Computed values

GFN1-xTB (tight binding) run on InGaAsP (P-4m2), +0.75% uniaxial strain along [001] finished: lowest optical phonon at the zone centre (negative if imaginary) = 32.19 cm⁻¹
PET-OMat-S (machine-learned potential) run on indium gallium aluminum antimonide InGaAlSb₃ (P3m1, No. 156) finished: bulk modulus = 42 GPa
DFT (PBEsol) run on ScIn₂S₄Br (C2/m, No. 12), in the ScBi₂S₄Br lattice (remark: doubtful: it relaxed to a cell whose proportions differ from the given one's by over 8%) finished: density of states within about 0.2 eV of the Fermi level = 0.129 states/eV per atom
optPBE-vdW run on sodium palladium oxide Na₂Pd₃O₄ (Immm, No. 71), uniaxially strained by +1% along [001] finished: volume = 12.8 Å³/atom
r2SCAN meta-GGA run on ScTiCo4 (F-43m) finished: energy of formation = -0.14 eV/atom
rVV10 run on TaPt₂S₃Se₃ (Cm, No. 8) finished: computed band gap = 0.00 eV
PET-MAD-S 1.6 (machine-learned potential) run on GaAl₅N₄P₂ (P3m1, No. 156) finished: elastic constant C44 = 72.22 GPa, Poisson's ratio (Hill average) = 0.283, Vickers hardness (empirical estimate) = 11.27 GPa, longitudinal speed of sound in a polycrystal = 8.559 km/s, transverse speed of sound in a polycrystal = 4.705 km/s, elastic Debye temperature = 660.0 K
DFT-LDA run on scandium indium nitride ScInN₂ (P3m1, No. 156) finished: energy of formation = -1.27 eV/atom
DFT-LDA run on Nb₃Rh intermetallic (Pm-3n, No. 223) finished: density of states within about 0.2 eV of the Fermi level = 0.794 states/eV per atom
r2SCAN meta-GGA run on Al₃AsSb₂ (P3m1, No. 156), -0.8% isotropic strain within the (0001) plane finished: energy relative to the unstrained cell = 1.480 meV/atom, mean in-plane stress, positive in tension = -1.097 GPa
r2SCAN+SOC run on ZrNbZn (I4mm) finished: energy of formation = -0.06 eV/atom
PBE0 run on magnesium mercury zinc telluride MgHgZn₂Te₄ (P3m1, No. 156) finished: computed smallest direct gap = 1.959 eV, shear modulus (Hill average) = 17.99 GPa, Young's modulus (Hill average) = 47.33 GPa, elastic constant C11 = 67.17 GPa, elastic constant C12 = 32.13 GPa, elastic constant C13 = 26.03 GPa
r2SCAN meta-GGA run on NbTaCr intermetallic (Imma, No. 74) (remark: without LO-TO splitting) finished: top optical phonon = 342 cm-1
r2SCAN meta-GGA run on strontium gallium phosphide SrGa₂P₂ (P6₃/mmc, No. 194) finished: energy of formation = -0.78 eV/atom
vdW-DF2 run on Sc3HF2Br3I3 (Cm) finished: computed band gap = 1.77 eV
DFT (PBEsol) run on Mo2IrAl9 (P312) finished: lowest optical phonon at the zone centre (negative if imaginary) = 105.8 cm⁻¹, resistivity from phonons at 300 K (in the basal plane) = 46.92 μΩ cm, resistivity from phonons at 300 K (along c) = 56.47 μΩ cm, electron-phonon coupling constant λ = 0.298, electrons' mean free path at 300 K = 6.687 nm
DFT-LDA run on ruthenium nickel silicide Ru₃NiSi₂ (P-4m2, No. 115) finished: energy of formation = -0.18 eV/atom
r2SCAN meta-GGA run on Cs2PbClBr5 (I4mm) finished: mean electron mass = 0.34 m_e
HSE06 hybrid DFT run on LaRu₂Ge₂N (Fmmm, No. 69) finished: volume = 17.3 Å³/atom
r2SCAN meta-GGA run on aluminum gallium nitride AlGa₃N₄ (I-42m, No. 121) (remark: without LO-TO splitting) finished: top optical phonon = 714 cm-1
HSE06 hybrid DFT run on Ta₂Pb intermetallic (I4/mmm, No. 139), -1.2% isotropic strain within the (110) plane finished: volume = 19.3 Å³/atom
r2SCAN meta-GGA run on Cd4S3Se (I4/mmm), +1% uniaxial strain along [100] finished: volume = 21.1 Å³/atom
TPSSh run on La₄S₂TeSeH₄ (C2/m, No. 12), under biaxial strain of +2.4% in the (001) plane, other dimensions fixed finished: computed smallest direct gap = 2.720 eV
DFT (PBEsol) run on AgCuZnSiSe4 (I-4) finished: volume = 22.1 Å³/atom
HSE06 hybrid DFT run on Au₂ZnAsS₄ (I-42m, No. 121) finished: computed band gap = 0.00 eV
DFT (PBEsol) run on barium lanthanum niobium oxide Ba₂LaNbO₆ (R-3, No. 148), -0.8% isotropic strain within the (0001) plane finished: energy relative to the unstrained cell = 1.396 meV/atom, mean in-plane stress, positive in tension = -1.751 GPa
PET-OMat-S (machine-learned potential) run on zirconium phosphide ZrP (R3m, No. 160) finished: volume = 18.7 Å³/atom; vs experiment: ZrP (Fm-3m): volume 18.30 Å³/atom (diffraction)
PET-OMAD-S (machine-learned potential) run on WVSiGe (Pmm2, No. 25) (remark: without LO-TO splitting) finished: top optical phonon = 420 cm-1
DFT-LDA run on Cd₄SSe₃ (Pm, No. 6), +1.6% isotropic strain within the (001) plane finished: volume = 26.8 Å³/atom
rev-vdW-DF2 run on ScAlRh₂ intermetallic (Fm-3m, No. 225), in the ScZrRh₂ lattice finished: lowest optical phonon at the zone centre (negative if imaginary) = 131.3 cm⁻¹
MACE-MPA-0 (machine-learned potential) run on Hf₃ZrMo₆Cr₂ intermetallic (R3m, No. 160) finished: volume = 17.3 Å³/atom
HSE06 hybrid DFT run on AcSeCl (F-43m, No. 216) finished: computed band gap = 4.46 eV